First-principles data

Formula, Space group, Theory, Volume [Å³ per atom], observed
Fe₅Zn, "Cmmm, no. 65", r²SCAN, 12.0, -
Tl₅SeBr₂F, "Cmc2₁, no. 36", r2SCAN+rVV10, 29.7, -
Sc₈C₅, "C2/m, no. 12", r²SCAN, 16.3, -
LiAc₄PtO₈, "Cmmm, no. 65", r²SCAN, 16.1, -
TlPuO₄, "P2₁/c, no. 14", r2SCAN+U, 16.8, -
La₃ScO, "Pm3̄m, no. 221", r2SCAN+rVV10, 26.6, -
RhPd₁₄Sb, "Amm2, no. 38", r²SCAN, 15.2, -
KHgAsCl₆, "P312, no. 149", r2SCAN+rVV10, 28.6, -
antifluorite Rb₂Te, -, r2SCAN+rVV10, 50.7, -
Sc₂Au₃Ga₅, "Cmc2₁, no. 36", r²SCAN, 17.9, -
GaMo₄Se₈, "Imm2, no. 44", r²SCAN, 20.7, "volume 20.20 Å³/atom (30 K, diffraction)"
ordered Ba₀.₁Sr₀.₄Ca₀.₅, "P4/mmm, no. 123", r²SCAN, 50.5, -
CoFeF₅, "Immm, no. 71", r2SCAN+U, 13.0, -
Ti₄Co₅Zn, "P4/mmm, no. 123", r²SCAN, 13.0, -
CsTmS₂, "P6₃/mmc, no. 194", r2SCAN+rVV10, 27.6, -
Pt₉Al₂Sn, "P4/mmm, no. 123", r²SCAN, 15.2, -
Pd2VTe3, P21/m, r2SCAN+rVV10, 23.7, -
Au₆ZnIn, "P4/mmm, no. 123", r²SCAN, 17.6, -
InSnF₄, "P1̄, no. 2", r²SCAN, 18.3, -
Ca₂Cu₄InSn₃, "P4̄m2, no. 115", r²SCAN, 20.8, -
4H-Au, P63/mmc, r²SCAN, 17.6, Au (Fm-3m): volume 16.96 Å³/atom (diffraction)
Ti₂MnNiPt₂Al₂, "P4̄m2, no. 115", r²SCAN, 13.8, -
Pt₅InSn, "P4/mmm, no. 123", r²SCAN, 17.5, -
Hf₃PtAu₂Zn₃, "P6̄2m, no. 189", r²SCAN, 17.6, -